Simulation summary

We ran PET-OMat-S (machine-learned potential) on FeCuBaYO₅ (No. 99) (+1% axial strain in the [001] direction) (remark: not the ground state) and found that its V/N is 13.6 A^3/atom.
We ran PBEsol+DMFT on Co₃IrSi₄ (No. 146) and found that its largest long-lived d-shell local moment in the paramagnetic state is 0.078 Bohr magnetons, its instantaneous d-shell moment (maximum over sites) is 1.323 Bohr magnetons and its quasiparticle mass enhancement is 1.266.
When Ni6BSn2 (Fm-3m) is calculated with PBEsol, the calculated E_gap is 0.00 eV.
We ran r2SCAN on Al₂NP (No. 31) (pressure: 12 GPa) and found that its cell parameter a is 3.325 Å, its cell parameter along the b axis is 6.077 Å, its length of lattice vector c is 5.318 Å, its mass per unit volume is 3.058 g/cm^3, its ⟨dNN⟩ is 1.971 Å and its shortest Al nearest-neighbour distance is 1.875 Å.
When Al₃Mn₄Ge (No. 123) is calculated with PET-OMat-S (machine-learned potential) (remark: doubtful: it relaxed to a cell whose proportions differ from the given one's by over 8%), the V/N is 12.6 A^3/atom.
We ran HSE06 on Cd2Mn3SSe4 (R3m) (remark: not the ground state) and found that its largest local spin magnetic moment μ_spin is 4.597 Bohr magnetons.
In experiments on NaCl (Fm-3m), the highest zone-centre phonon is 164 cm⁻¹ (film, far-infrared transmission). When rock-salt NaCl (+2.4% (110) biaxial strain, out-of-plane dimension fixed) is calculated with PBEsol (remark: without LO-TO splitting), the top zone-centre optical mode is 153 1/cm.
When CuIrMo₃Ti₃ (No. 146) is calculated with PET-MAD-S 1.6 (machine-learned potential) (remark: without LO-TO splitting), the top zone-centre optical mode is 311 1/cm.
When Cu₃AuNi₂ (No. 123) is calculated with WC, the N(E) within ~0.2 eV of EF is 0.698 states/eV per atom.
We ran HSE06 on SnAu (No. 225) (remark: doubtful) and found that its N(E) within ~0.4 eV of EF is 0.473 states/eV per atom.
We ran SCAN0 on Ge₂N₂O (No. 44) (biaxial ε∥ = -0.8%, (001) plane) and found that its calculated E_gap is 5.28 eV.
We ran optPBE-vdW on SnPb₂ZnTe₄ (No. 10) and found that its N(E) within ~0.2 eV of EF is 0.169 states/eV per atom.
We ran LDA on Ag₃Pd (No. 139) and found that its E_form is -0.05 eV per atom.
In experiments on unstrained ZnO (P63mc), the band gap is 3.2 eV (bulk). We ran DD-r2SCANH on wurtzite ZnO (P63mc) (+1.6% biaxial strain in the (10-10) plane, other dimensions held) and found that its calculated E_gap is 2.58 eV.
We ran HSE06 on Pt₂Ta (No. 71) and found that its compression modulus is 280 GPa.
We ran r2SCAN on BiMgO₃ (No. 146) (remark: without LO-TO splitting) and found that its top zone-centre optical mode is 602 1/cm.
When RuPSe (No. 14) is calculated with r2SCAN, the Debye temperature from elastic constants is 517.2 K.
We ran PBEsol on MgPb₃S₃Se (No. 160) (remark: without LO-TO splitting) and found that its top zone-centre optical mode is 266 1/cm.
Measurements on CsO4I (Pnma) find a volume of 21.20 Å³/atom (diffraction). When CsO₄I (No. 141) is calculated with PBEsol, the V/N is 22.0 A^3/atom.
We ran PBEsol on K₃Rb₃Te₂F₂ (No. 69) and found that its compression modulus is 21 GPa.
When GaBP2 (R3m) (+3% biaxial strain in the (0001) plane) is calculated with PET-OMAD-S+D3(BJ) (machine-learned potential), the E_strained − E_unstrained is 19.02 meV/atom and the half-trace of the in-plane stress tensor (compression negative) is 6.287 GPa.
We ran PBEsol+SOC on Pt₂Mo₂Se₇Te (No. 156) (fixed Zr₂Pt₂Se₇Te cell) and found that its magnetic moment is 0.00 μB per atom.
When AgCuZr₆ (No. 200) is calculated with r2SCAN, the mass per unit volume is 7.199 g/cm^3, the ⟨dNN⟩ is 2.799 Å, the cell parameter a is 5.493 Å and the mean distance d_avg of the 12 nearest atoms from the Cu site is 3.062 Å.
We ran SCAN on Na₂HfF₆ (sodium hexafluorohafnate(IV)) (No. 162) and found that its V/N is 13.7 A^3/atom.